First-principles data

* hexagonal Ir$_{12}$MnMo$_3$ (space group P$\bar{6}$m2): r²SCAN ρ$_{calc}$ 19.21 g/cm³, decomposition energy (negative if stable) 4 meV per atom, cohesive energy per atom 6.93 eV per atom, density of states at the Fermi level 0.62 per eV per atom
* trigonal Mg$_2$BaSb$_2$ (space group P$\bar{3}$m1): r²SCAN+rVV10 net magnetic moment μ 0.00 μB per atom
* rhombohedral GaPtSi (space group R$\bar{3}$m): r²SCAN ρ$_{calc}$ 9.78 g/cm³, cohesive energy per atom 4.97 eV per atom, density of states at the Fermi level 0.34 per eV per atom
* triclinic Zn$_3$CrP$_4$ (space group P1): r²SCAN+rVV10 ρ$_{calc}$ 4.76 g/cm³, decomposition energy (negative if stable) 77 meV per atom, cohesive energy per atom 3.15 eV per atom, density of states at the Fermi level 0.10 per eV per atom
* tetragonal Mn$_4$N$_3$ (space group P4/mmm): r²SCAN largest local moment 3.40 μB, spontaneous magnetization 0.01 T, spin polarization ratio at the Fermi energy (absolute value) 1 %, energy by which FM order is favored over the best competing order -226 meV per magnetic atom
* rhombohedral InNaSe$_2$ (space group R$\bar{3}$m): HSE06 calculated minimum direct band gap 2.12 eV, calculated band gap with SOC 1.78 eV
* monoclinic Zn$_2$Cd$_2$CuNi (space group C2/m): r²SCAN+rVV10 net magnetic moment μ 0.00 μB per atom
* (001) orthorhombic SnInV$_4$Nb$_2$ surface (space group Amm2): r²SCAN surface formation energy 1.59 J/m2
* ScGa5As (space group Pmmm): r²SCAN net magnetic moment μ 0.00 μB per atom
* tetragonal Ti$_2$OSe$_2$ (space group P4/mmm): r²SCAN+rVV10 net magnetic moment μ 0.00 μB per atom
* monoclinic Ir$_2$Sc$_6$B (space group C2/m): r²SCAN average volume per atom 19.6 Å³ per atom
* triclinic MnHg$_2$F$_6$ (space group P$\bar{1}$): r²SCAN+U+rVV10 largest local moment 3.26 μB, spontaneous magnetization 0.00 T, energy by which FM order is favored over the best competing order -15 meV per magnetic atom
* triclinic Ga$_3$C (space group P$\bar{1}$): r²SCAN average volume per atom 17.1 Å³ per atom
* Al3CO2 (space group P3): r²SCAN+rVV10 calculated minimum direct band gap 0.86 eV
* hexagonal Al$_5$CrNb$_{12}$C$_6$ (space group P$\bar{6}$2m): r²SCAN ρ$_{calc}$ 6.50 g/cm³, decomposition energy (negative if stable) 51 meV per atom, cohesive energy per atom 6.54 eV per atom, density of states at the Fermi level 0.44 per eV per atom
* As2O3 (space group I213): r²SCAN average volume per atom 17.4 Å³ per atom; vs experimental value: As2O3 (P21/c): volume = 15.30 Å³/atom (diffraction)
* VPdSb2 (space group P-3m1), double counting: fixed, bands: r2scan, kelvin: 600: r²SCAN+DMFT at 600 K with a fixed double counting, paramagnetic E$_g$ (DMFT, paramagnetic) 0.0 eV, largest long-lived local moment along one axis in paramagnetic DMFT 1.32 μB, largest unscreened (instantaneous) local moment along one axis within DMFT 2.26 μB
* orthorhombic chlorine(V) fluoride (ClF$_5$) (space group Cmc2$_1$): r²SCAN formation energy -0.67 eV per atom
* tetragonal CoFe$_3$Y$_4$B$_4$ (space group P$\bar{4}$2m): PBEsol net magnetic moment μ 0.00 μB per atom
* MgBePN3 (space group Cc): r²SCAN calculated electronic band gap 3.88 eV
* (01$\bar{1}$2) trigonal NdNaF$_4$ surface (space group P3): r²SCAN surface formation energy 0.76 J/m2
* trigonal Y$_2$SiI$_2$ (space group P$\bar{3}$m1): r²SCAN ρ$_{calc}$ 4.52 g/cm³, decomposition energy (negative if stable) -30 meV per atom, cohesive energy per atom 4.43 eV per atom
* orthorhombic silicon monophosphide: r²SCAN+rVV10 average volume per atom 20.8 Å³ per atom; vs experimental value: volume = 20.64 Å³/atom (293 K, diffraction)
* orthorhombic Fe$_4$MgLi$_3$As$_4$ (space group Pmm2): r²SCAN largest local moment 2.95 μB, spontaneous magnetization 0.00 T, energy by which FM order is favored over the best competing order -59 meV per magnetic atom
* orthorhombic Mo$_2$NiLiN$_4$ (space group Pbcm): PBEsol ρ$_{calc}$ 7.19 g/cm³, decomposition energy (negative if stable) 63 meV per atom, density of states at the Fermi level 0.39 per eV per atom
* triclinic Fe$_7$B$_2$F$_{26}$ (space group P$\bar{1}$): r²SCAN+U ρ$_{calc}$ 3.38 g/cm³, decomposition energy (negative if stable) 23 meV per atom, density of states at the Fermi level 0.32 per eV per atom
* RhSCl (space group P3m1): r²SCAN ρ$_{calc}$ 4.62 g/cm³, decomposition energy (negative if stable) 5 meV per atom, cohesive energy per atom 4.00 eV per atom
* rhombohedral Ru$_7$Si$_8$ (space group R3): r²SCAN ρ$_{calc}$ 7.71 g/cm³, decomposition energy (negative if stable) 59 meV per atom, cohesive energy per atom 6.01 eV per atom, density of states at the Fermi level 0.38 per eV per atom
* orthorhombic lithium indium ditelluride (LiInTe$_2$) (space group Pna2$_1$): r²SCAN+rVV10 net magnetic moment μ 0.00 μB per atom
* tetragonal Bi$_2$AlIn (space group P4/nmm): r²SCAN+rVV10 net magnetic moment μ 0.00 μB per atom
* V3As7 (space group P-3m1): r²SCAN+rVV10 formation energy -0.20 eV per atom
* ScSi3 (space group Cmcm): r²SCAN average volume per atom 17.7 Å³ per atom